Simulation summary

SrGeSe$_{2}$ (No. 8) by HSE06 → theoretical smallest direct gap 1.863 eV
γ-InSe (R3m), -3% uniaxial strain along [1-100], other dimensions held by HSE06+D3 → theoretical smallest direct gap 1.470 eV, energy relative to the unstrained cell 6.152 meV/atom, uniaxial stress, positive in tension -2.206 GPa; vs experimental value: unstrained InSe (rhombohedral, R3m): smallest direct gap = 1.35 eV
CdZn3S2Se2 (Amm2) by HSE06 → theoretical smallest direct gap 2.206 eV, hole mass (harmonic mean over directions) 0.388 m_e
potassium tin bromide K$_{2}$SnBr$_{4}$ (No. 12) by HSE06 → theoretical smallest direct gap 3.278 eV
gold copper indium oxide AuCuIn$_{2}$O$_{4}$ (No. 187), at p = 4 GPa by r2SCANh → theoretical smallest direct gap 2.279 eV
Al$_{7}$P$_{2}$As$_{3}$Sb$_{2}$ (No. 160) by B3PW91 → theoretical smallest direct gap 1.699 eV
Mg$_{4}$Zn$_{2}$S$_{4}$TeSe (No. 8), shear strain of +1.5% between the [001] and [010] directions by HSE06 → theoretical smallest direct gap 3.509 eV, energy relative to the unstrained cell 0.306 meV/atom, shear stress 0.274 GPa
GeAlSbSe (No. 156) by LDA → theoretical smallest direct gap 0.356 eV
Na$_{2}$AsPS$_{4}$ (No. 1) by HSE06 → theoretical smallest direct gap 2.391 eV
Au$_{2}$N$_{2}$C$_{2}$SO (No. 6) by r2SCAN+D3(BJ) → theoretical smallest direct gap 2.214 eV
Al$_{3}$PAs$_{2}$ (No. 44), (001)-plane biaxial strain: -1.5% by B3LYP → theoretical smallest direct gap 2.927 eV
lithium hafnium rhodium silicide LiHfRhSi (No. 216) by DD-r2SCANH → theoretical smallest direct gap 2.532 eV
α-Zn2V2O7 (C2/c) by HISS → theoretical smallest direct gap 4.806 eV
LiScC (F-43m), -2% uniaxial strain along [111] by PBE0 → theoretical smallest direct gap 2.315 eV
Na$_{3}$HF$_{2}$ (No. 164) by HSE06 → theoretical smallest direct gap 6.455 eV
SrN6 (Fddd), at 2.5 GPa by r2SCAN+rVV10 → theoretical smallest direct gap 4.124 eV
B$_{2}$PAs (No. 115), ε_[100] = -1.2%, uniaxial by HSE06 → theoretical smallest direct gap 1.936 eV
AlB$_{3}$N$_{3}$P (No. 8) by r2SCAN → theoretical smallest direct gap 1.290 eV
strontium molybdenum oxide SrMo$_{2}$O$_{4}$ (No. 141) by LDA+U → theoretical smallest direct gap 1.733 eV
lithium beryllium phosphide LiBeP (No. 194) by r2SCAN → theoretical smallest direct gap 2.429 eV
barium hafnium tin oxide Ba$_{4}$Hf$_{3}$SnO$_{12}$ (No. 123) by AK13 → theoretical smallest direct gap 3.722 eV
Hg$_{2}$Zn$_{3}$S$_{4}$Se (No. 160) by TPSSh → theoretical smallest direct gap 0.497 eV
wurtzite BP (P63mc), +1.5% biaxial strain in the (10-10) plane, other dimensions held by r2SCAN → theoretical smallest direct gap 2.853 eV; vs experimental value: BP (F-43m): smallest direct gap = 4.25 eV (film, photo- and electroreflectance)
SrSnF6 (P312), +3.6% shear strain between [11-20] and [1-100] by HSE06 → theoretical smallest direct gap 8.051 eV